Formula  Space group  System  Method  Remark  Result  lab value
KBa2BiO5  #71  -  DFT (r2SCAN)  doubtful  hole conductivity effective mass (directional harmonic mean) 1.856 mₑ  -
Pd2InAl  #225  -  DFT (r2SCAN)  doubtful: two programs disagree under PBEsol  intrinsic resistivity at 300 K 9.7 μΩ·cm  -
YMoGe  #129  -  WC  doubtful: it includes the strain energy of another functional's geometry  ΔH_f -0.56 eV per atom  -
In2PN  #115  -  PET-OMat-S (machine-learned potential)  -  E_mix (ref. InP and InN, both F-43m) 132.3 meV/atom  -
Nb2V2C3  R3m  -  PET-OMAD-S (machine-learned potential)  -  volume per atom 10.9 Å³ per atom  -
Au3Sn4  #12  -  DFT (LDA)  -  density of states N(E) averaged over approximately E_F ± 0.2 eV 0.377 states/eV per atom  -
WRhCu2  #123  -  PET-MAD-S 1.6 (machine-learned potential)  without LO-TO splitting  highest phonon wavenumber at q = 0 (without LO–TO splitting) 213 cm-1  -
Cs2Na3LiF6  #5  -  DFT-PBEsol  without LO-TO splitting  highest phonon wavenumber at q = 0 (without LO–TO splitting) 386 cm-1  -
Co4Al3GaGe4  I4mm  -  DFT (r2SCAN)  -  density of states N(E) averaged over approximately E_F ± 0.4 eV 0.348 states/eV per atom; near-E_F spin polarization 16.70 %; maximum site-projected spin moment 0.675 Bohr magnetons  -
Zr3Ir2In3  #189  -  SevenNet-l3i5 (machine-learned potential)  -  bulk modulus B_0 126 GPa  -
V3Cr2W7  #71  under biaxial strain of +2.4% in the (100) plane  PET-OMAD-S (machine-learned potential)  without LO-TO splitting  highest phonon wavenumber at q = 0 (without LO–TO splitting) 287 cm-1  -
GaAl3Sb4  #121  -  DFT (r2SCAN)  -  computed smallest direct gap 1.328 eV  -
Ba2ZrTiO6  #225  -1.5% [111] uniaxial strain  optB88-vdW  -  total energy per atom referenced to zero strain 2.650 meV/atom; tension-positive uniaxial stress -4.028 GPa  -
TiIrRhPb  #119  -  hybrid DFT (HSE06)  -  volume per atom 16.0 Å³ per atom  -
VNi  #65  in the unit cell of VRh  HISS  -  computed bandgap energy 0.00 eV  -
Rb2MnSnS4  #121  -  PBEsol+DMFT  -  largest paramagnetic-state d-shell local moment at long times 4.793 Bohr magnetons; largest unscreened (instantaneous) d-shell local moment 4.814 Bohr magnetons  -
Si5C  #156  pressure: 4 GPa  DFT-PBEsol  -  lowest optical phonon frequency at Γ (imaginary shown as negative) 88.82 cm-1  -
AgSn2  R-3m  -  rMS-RPBEl  doubtful: it includes the strain energy of another functional's geometry  ΔH_f 0.00 eV per atom  -
Mo2InGaO6  #6  -  HSE12s  -  maximum site-projected spin moment 1.335 Bohr magnetons  -
Ba2Ga2O5  #12  -  hybrid DFT (HSE06)  -  computed bandgap energy 4.53 eV  -
Pt2PdCu3  #123  -  HISS  -  volume per atom 13.5 Å³ per atom  -
CaPb2F6  #71  in the unit cell of SrPb2F6  DFT-PBEsol  -  lowest optical phonon frequency at Γ (imaginary shown as negative) 45.03 cm-1; relative permittivity ε_r (electronic contribution, averaged over directions) 3.022; direction-averaged n(0) 1.738  -
L21 Ni2ZnGe  -  -  PBEsol+DMFT  -  largest paramagnetic-state d-shell local moment at long times 0.049 Bohr magnetons; largest unscreened (instantaneous) d-shell local moment 0.925 Bohr magnetons; QP mass enhancement 1.210  -
AgTlTe  #62  under biaxial strain of -0.8% in the (001) plane  hybrid DFT (HSE06)  -  volume per atom 28.6 Å³ per atom  unstrained AgTlTe (Pnma): volume 27.63 Å³/atom (diffraction)
In4GaAl3As8  #119  in the unit cell of In4GaAl3Sb8  DFT (r2SCAN)  -  ⟨d_NN⟩ 2.717 angstrom; mean bond length between the As site and its 4 nearest neighbours 2.754 angstrom  -
Na4H2O2BrCl  Pm  -  SevenNet-0 (machine-learned potential)  -  volume per atom 16.7 Å³ per atom  -
LaRhAsO  #129  -  r2SCAN+rVV10  -  volume per atom 18.0 Å³ per atom  -
Sr5Se3STe  #8  -  DFT-PBEsol  -  volume per atom 30.4 Å³ per atom  -
TaNbCo6Al4  #139  -  PET-OMat-S (machine-learned potential)  -  ΔH_f -0.45 eV per atom  -
TiCoAl  #107  -1% [001] uniaxial strain  r2SCAN+rVV10  -  volume per atom 13.3 Å³ per atom  -
TiMnTe4  #164  -  r2SCAN+rVV10  -  a-axis length 3.833 angstrom; c-axis lattice parameter 12.78 angstrom; theoretical density 6.261 g/cm³; ⟨d_NN⟩ 2.732 angstrom; shortest Te–neighbor distance in the first coordination shell 2.691 angstrom; largest Te–ligand distance in the first coordination shell 2.774 angstrom  -
Cd2MnTe3  #186  -  DFT (r2SCAN)  not the ground state  ΔH_f -0.56 eV per atom  -